Task: estimate the PBEsol result for Ni2FeMn (Imm2) ((100) in-plane biaxial strain of +0.5%).
Answer: V/N 10.7 Å³ per atom

Task: estimate the PET-OMat-S (machine-learned potential) result for SbFeO3 (R3m) (remark: without LO-TO splitting).
Answer: highest phonon wavenumber at q = 0 (without LO–TO splitting) 632 cm-1

Q: What does PBE give for InBN2 (P3m1) (at p = 6 GPa)?
A: The a-axis lattice constant is 3.029 Å, the c-axis length is 5.188 Å, the ρ_calc is 6.188 g/cm^3 and the mean nearest-neighbour (NN) spacing is 1.698 Å.

Task: estimate the MACE-MPA-0 (machine-learned potential) result for BaCaO2 (P-6m2).
Answer: bulk modulus 80 GPa

Task: estimate the PBEsol result for Zn5MgO6 (R3).
Answer: elastic stiffness c13 106.2 GPa, elastic stiffness c33 204.5 GPa, elastic stiffness c44 37.29 GPa, VRH Poisson's ratio 0.369, longitudinal sound speed in the polycrystalline material 6.108 km/s and transverse wave speed cT in a polycrystalline solid 2.785 km/s

Task: estimate the LDA result for AlGaPSb (Pmm2).
Answer: ΔHf -0.26 eV/atom

Task: estimate the AM05 result for Al3B2P2As3 (R3m) (-3% biaxial strain in the (11-20) plane, other dimensions held).
Answer: calculated energy gap 0.34 eV

Q: What does PBE+U give for quadruple perovskite HgMn7O12 (R-3)?
A: The a-axis lattice constant is 10.66 Å and the c-axis length is 6.479 Å.

Task: estimate the PBEsol result for NbTaCrC3 (Amm2) (ferromagnetically ordered).
Answer: a-axis lattice constant 4.376 Å, b lattice parameter 4.370 Å, c-axis length 12.98 Å, ρ_calc 9.685 g/cm^3 and mean nearest-neighbour (NN) spacing 2.121 Å

Task: estimate the rev-vdW-DF2 result for SnW3S6Se2 (Pm) ((001) in-plane biaxial strain of +3%).
Answer: near-Fermi-level density of states (DOS, window half-width ≈ 0.4 eV) 0.186 states/eV per atom

Task: estimate the LDA result for hexagonal NiMg2 (P6_222) (-1% [0001] uniaxial strain).
Answer: a-axis lattice constant 5.089 Å, c-axis length 12.78 Å, ρ_calc 3.732 g/cm^3, mean nearest-neighbour (NN) spacing 2.581 Å, shortest Ni nearest-neighbour distance 2.544 Å and distance from nickel to the furthest atom in its first coordination sphere 2.624 Å
In experiments on unstrained NiMg2 (P6222), a = 5.216, c = 13.2 Å. In experiments on unstrained NiMg2 (hexagonal, P6222), the density is 3.43 g/cm³ (calculated from unit cell).

Task: estimate the PBE+D3(BJ) result for ReWSe4 (P2_1/m) (at p = 4 GPa).
Answer: near-Fermi-level density of states (DOS, window half-width ≈ 0.4 eV) 0.315 states/eV per atom

Task: estimate the PBE result for ordered Sn0.75Si0.25O2 (R-3) ((10-10) in-plane biaxial strain of -3%).
Answer: ⟨σ∥⟩ (tension positive) -14.29 GPa

Q: What does GFN1-xTB (tight binding) give for ordered AlP0.75As0.25 (Amm2) (keeping the Ga4P3As lattice)?
A: The Voigt–Reuss–Hill shear modulus is 31.96 GPa, the E_VRH is 79.37 GPa, the VRH Poisson's ratio is 0.242, the longitudinal sound speed in the polycrystalline material is 6.117 km/s, the transverse wave speed cT in a polycrystalline solid is 3.570 km/s and the Debye temperature derived from elastic moduli is 415.6 K.

Q: What does MACE-MPA-0 (machine-learned potential) give for BiTlOSe (C2/m)?
A: The ΔHf is -0.70 eV/atom.

Task: estimate the PET-OMat-S (machine-learned potential) result for ZrN (zirconium nitride) (P6_3/mmc) ((0001) in-plane biaxial strain of -1.5%).
Answer: strain energy per atom 9.176 meV atom⁻¹ and ⟨σ∥⟩ (tension positive) -8.230 GPa

Task: estimate the r2SCAN result for LaNaGe2O6 (I-42m) (keeping the NaLaSn2O6 lattice).
Answer: calculated minimum vertical band gap 0.365 eV

Q: What does PBEsol give for Cu2Nd2Mg (P4/mbm) ((001) in-plane biaxial strain of -1.6%)?
A: The lattice strain Δd/d0 of the (001) planes is 2.228 %.

Task: estimate the PBE result for GaP (gallium phosphide) (R-3m) (remark: without LO-TO splitting).
Answer: highest phonon wavenumber at q = 0 (without LO–TO splitting) 446 cm-1
Measurements on GaP (zincblende, F-43m) find a highest zone-centre phonon of 365 cm⁻¹ (quoted experimental phonon frequency).

Q: What does PBEsol give for ordered Cd0.5Hg0.5S (P4/mmm)?
A: The near-Fermi-level density of states (DOS, window half-width ≈ 0.2 eV) is 0.266 states/eV per atom and the average vF is 5.495 10⁵ m/s.

Task: estimate the PBE result for ordered In0.5Al1.5O3 (R-3).
Answer: Voigt–Reuss–Hill shear modulus 101.4 GPa, E_VRH 260.8 GPa, elastic stiffness c11 378.2 GPa, elastic stiffness c12 152.5 GPa and elastic stiffness c13 104.0 GPa

Q: What does PET-OMat-S (machine-learned potential) give for CuPt-type In0.5Ga0.5P (+1.5% [0001] uniaxial strain)?
A: The V/N is 23.9 Å³ per atom.

Task: estimate the PET-MAD-S 1.6 (machine-learned potential) result for K3Li3PAs (R3m) (+0.8% biaxial strain in the (0001) plane).
Answer: V/N 27.7 Å³ per atom

Task: estimate the PBE result for TiSi (titanium monosilicide) (Cmmm) (remark: without LO-TO splitting).
Answer: highest phonon wavenumber at q = 0 (without LO–TO splitting) 364 cm-1